{"compound": "KBiF4", "space_group": "P4/mmm", "method": "DFT (LDA)", "elastic constant C33 [GPa]": 95.81, "elastic constant C44 [GPa]": 23.82, "Poisson's ratio (Hill average)": 0.322, "longitudinal speed of sound in a polycrystal [km/s]": 4.398, "transverse speed of sound in a polycrystal [km/s]": 2.252, "elastic Debye temperature [K]": 300.9}
{"compound": "YbCu₂Si₂", "space_group": "I4/mmm", "method": "MACE-MPA-0 (machine-learned potential)", "energy of formation [eV per atom]": -0.5}
{"compound": "Cu₃AsS₄", "space_group": "P-43m", "method": "DFT (r2SCAN)", "remark": "without LO-TO splitting", "top optical phonon [cm⁻¹]": 325}
{"compound": "cubic double perovskite Ba₂BiTaO₆", "method": "MACE-MPA-0 (machine-learned potential)", "volume [Å³ per atom]": 16}
{"compound": "LiAgCl₂", "space_group": "I-42d", "method": "SevenNet-l3i5+D3(BJ) (machine-learned potential)", "lowest optical phonon at the zone centre (negative if imaginary) [cm⁻¹]": 19.42}
{"compound": "Ba₃LaO₄", "space_group": "C2/m", "method": "hybrid DFT (HSE06)", "density of states within about 0.2 eV of the Fermi level [states/eV per atom]": 0.213, "shear modulus (Hill average) [GPa]": 43.31, "Young's modulus (Hill average) [GPa]": 110.5, "Poisson's ratio (Hill average)": 0.276, "longitudinal speed of sound in a polycrystal [km/s]": 4.659, "transverse speed of sound in a polycrystal [km/s]": 2.592}
{"compound": "ordered Si₀.₁₂₅Ge₀.₈₇₅", "space_group": "R3", "method": "PET-OMat-S (machine-learned potential)", "energy of formation [eV per atom]": 0.1}
{"compound": "CaCdOSe", "space_group": "P63mc", "method": "DFT-PBEsol", "hole mass (harmonic mean over directions) [m_e]": 0.342, "shear modulus (Hill average) [GPa]": 26.82, "Young's modulus (Hill average) [GPa]": 70.43, "elastic constant C11 [GPa]": 101.3, "elastic constant C12 [GPa]": 47.04}
{"compound": "Pd2Si", "space_group": "Immm", "method": "rVV10", "density of states within about 0.2 eV of the Fermi level [states/eV per atom]": 0.376, "mean Fermi velocity [10⁵ m/s]": 7.537}
{"compound": "NiCu", "space_group": "P-6m2", "method": "vdW-DF2", "resistivity times mean free path, ρλ (in the basal plane) [10⁻¹⁶ Ω m²]": 6.168, "resistivity times mean free path, ρλ (along c) [10⁻¹⁶ Ω m²]": 11.45}
{"compound": "Sr₂RhAg", "space_group": "P4/mmm", "method": "DFT (LDA)", "volume [Å³ per atom]": 24}
{"compound": "YInN₂", "space_group": "I4₁/amd", "method": "DFT-PBEsol", "mean electron mass [electron masses]": 0.18}
{"compound": "calcium peroxide", "space_group": "Immm", "system": "(100) in-plane biaxial strain of -1.5%", "method": "DFT (r2SCAN)", "lowest optical phonon at the zone centre (negative if imaginary) [cm⁻¹]": 232.1, "mean lattice thermal conductivity at 300 K [W/(m K)]": 18.10, "mean lattice thermal conductivity at 300 K with a single isotope of each element [W/(m K)]": 18.30}
{"compound": "Fe₂CoMn₂Ni", "space_group": "P4mm", "system": "at the lattice parameters of Fe₂CoPt₂Ni", "method": "DFT (r2SCAN)", "calculated band gap [eV]": 0.0}
{"compound": "ZrPtS₂Se₂", "space_group": "C2/m", "method": "r2SCAN+rVV10", "volume [Å³ per atom]": 23}
{"compound": "CaPd3B", "space_group": "P4mm", "system": "+4.5% shear strain between [001] and [110]", "method": "DFT (r2SCAN)", "remark": "without LO-TO splitting", "top optical phonon [cm⁻¹]": 522}
{"compound": "ordered SrSe₀.₂₅Te₀.₇₅", "space_group": "Cmmm", "method": "DFT-PBEsol", "lowest optical phonon at the zone centre (negative if imaginary) [cm⁻¹]": 50.59}
{"compound": "NaAg₄Br₅", "space_group": "I4/mmm", "system": "+1.6% biaxial (001) strain at constant perpendicular cell length", "method": "optB88-vdW", "calculated band gap [eV]": 0.9}
{"compound": "Zr2TiTe2", "space_group": "Cmcm", "method": "r2SCAN+D3(BJ)-ATM", "energy of formation [eV per atom]": -0.8}
{"compound": "Ge4TeSeS4", "space_group": "P1", "method": "PET-MAD-S 1.6 (machine-learned potential)", "remark": "doubtful: it relaxed to a cell whose proportions differ from the given one's by over 8%", "elastic Debye temperature [K]": 141.3}
{"compound": "CaYAgIn", "space_group": "F-43m", "method": "DFT (r2SCAN)", "energy of formation [eV per atom]": -0.5}
{"compound": "Ca₂MoO₅", "space_group": "C2", "method": "hybrid DFT (HSE06)", "lattice constant a [Å]": 10.46, "lattice constant b [Å]": 4.361, "lattice constant c [Å]": 6.427, "density [g/cm³]": 3.518, "mean distance to the nearest neighbour [Å]": 1.941, "β of the conventional cell [°]": 124.5}
{"compound": "Ti₂WPt", "space_group": "Fm-3m", "method": "DFT-PBEsol", "volume [Å³ per atom]": 15}
{"compound": "CsYIn₂Br₆", "space_group": "R3", "method": "WC", "elastic Debye temperature [K]": 71.33}
{"compound": "chalcopyrite zinc germanium arsenide", "space_group": "I-42d", "system": "at a pressure of 2 GPa", "experiment": "ZnGeAs2 (I-42d) at ambient pressure: volume 22.40 Å³/atom (diffraction)", "method": "DFT (r2SCAN)", "volume [Å³ per atom]": 22}
{"compound": "Ca₃Cu₂Ga", "space_group": "P4/mmm", "method": "MACE-MPA-0 (machine-learned potential)", "elastic constant C44 [GPa]": 26.34, "Poisson's ratio (Hill average)": 0.234, "longitudinal speed of sound in a polycrystal [km/s]": 4.326, "transverse speed of sound in a polycrystal [km/s]": 2.549, "elastic Debye temperature [K]": 294.2}
{"compound": "La3InS", "space_group": "Pm-3m", "method": "PET-OMat-S (machine-learned potential)", "longitudinal speed of sound in a polycrystal [km/s]": 3.868, "transverse speed of sound in a polycrystal [km/s]": 2.119, "elastic Debye temperature [K]": 218.5}
{"compound": "Ga₂AlBN₄", "space_group": "P-42m", "system": "[100], [001] shear strain component = +2.25%", "method": "HSE06+BSE", "refractive index at 589 nm with excitons": 2.404}
{"compound": "Cu3Au-type Pd₃Sn", "system": "(110) in-plane biaxial strain of +3%", "method": "vdW-DF3-opt1", "lowest optical phonon at the zone centre (negative if imaginary) [cm⁻¹]": 92.46}
{"compound": "Ag₂ZnSiS₂Te₂", "space_group": "C2", "method": "hybrid DFT (HSE06)", "calculated smallest direct gap [eV]": 1.640}
{"compound": "MnZn3Te4", "space_group": "P-42m", "system": "+0.8% biaxial strain in the (110) plane", "method": "hybrid DFT (HSE06)", "lattice constant a [Å]": 6.215, "lattice constant c [Å]": 6.256, "density [g/cm³]": 5.232, "mean distance to the nearest neighbour [Å]": 2.685, "shortest distance from Zn to its first shell of neighbours [Å]": 2.675, "longest distance from Zn to its first shell of neighbours [Å]": 2.685}
{"compound": "Sr₂CN₂F₂", "space_group": "P-3m1", "system": "+1% uniaxial deformation along [1-100]", "method": "HISS", "calculated smallest direct gap [eV]": 5.546, "energy relative to the unstrained cell [meV/atom]": 0.385, "uniaxial stress, positive in tension [GPa]": 0.741}